PbI<sub>2</sub> (lead diiodide) in Cmce, ultrathin sheet, 3-layer by rev-vdW-DF2 (remark: doubtful) -> m<sub>h</sub>* (harmonic average over directions) 0.970 m_0
HfSnO<sub>4</sub> in P2/c by PBE -> mean separation ⟨d⟩ between tin and its 6 closest neighbors 2.097 Å
2H-carborundum in P6<sub>3</sub>mc, neutral point defect V<sub>Si</sub>, supercell of 36 atoms, under carbon-rich conditions by PBEsol -> ΔE<sub>f</sub> 7.47 eV
rhombohedral tungsten disulphide, ultrathin sheet, 1L nanosheet by PBE+D3(BJ) -> ionisation energy 5.65 eV; vs measured: WS2 (R3m): ionisation energy 5.74 eV (film, 1 layer)